trigonal AlIn3P2As2 (P3m1) / optB86b-vdW / computed smallest direct gap 0.226 eV
monoclinic Ga4Ge4Te3S (Pm) / evGW0@r²SCAN / computed smallest direct gap 1.161 eV
Ba2YInAg2S2Se4 (C2/m), +1.5% uniaxial strain along [100], other dimensions held / DFT-HSE06 / computed smallest direct gap 1.382 eV / hole mass (harmonic mean over directions) 0.478 m_e / energy relative to the unstrained cell 1.206 meV/atom / uniaxial stress, positive in tension 0.993 GPa
monoclinic aluminum sulfide (C2/c) / DFT-HSE06 / computed smallest direct gap 2.197 eV [experiment: Al2S3 (P61): band gap = 4.1 eV]
Li5PO5 (C2/m) / PBEsol+D3(BJ) / computed smallest direct gap 3.834 eV
triclinic C9H4Cl3IO (P-1) / r²SCAN+D3(BJ) / computed smallest direct gap 3.655 eV
tetragonal In2Ba3O6 (I4/mmm), uniaxially strained by +1.5% along [100] / DFT-HSE06 / computed smallest direct gap 2.789 eV
orthorhombic Pb3SSeTe (Imm2), keeping the Sn3SSeTe lattice / GW (G0W0@r²SCAN) / computed smallest direct gap 0.507 eV
CO2 (P42/mnm), at 2 GPa / PBEsol0 / computed smallest direct gap 9.713 eV
tetragonal TaScN2O (P4mm) / DFT-PBEsol / computed smallest direct gap 1.529 eV
ScHfTaO6 (P-31c) / ωB97X / computed smallest direct gap 10.64 eV
rhombohedral TlLiKP (R3m) / CAM-B3LYP / computed smallest direct gap 3.650 eV
orthorhombic Sc2MgTe4 (Ama2) / sX-LDA / computed smallest direct gap 1.909 eV
tetragonal Ti3Ba4O10 (I4/mmm) / DFT-PBEsol / computed smallest direct gap 1.871 eV
Rb4Te3Se (Pm), +1.5% biaxial strain in the (001) plane / DFT-r2SCAN / computed smallest direct gap 1.318 eV
chalcopyrite magnesium silicon phosphide / DFT-HSE06 / computed smallest direct gap 1.991 eV [experiment: band gap = 2.2 eV]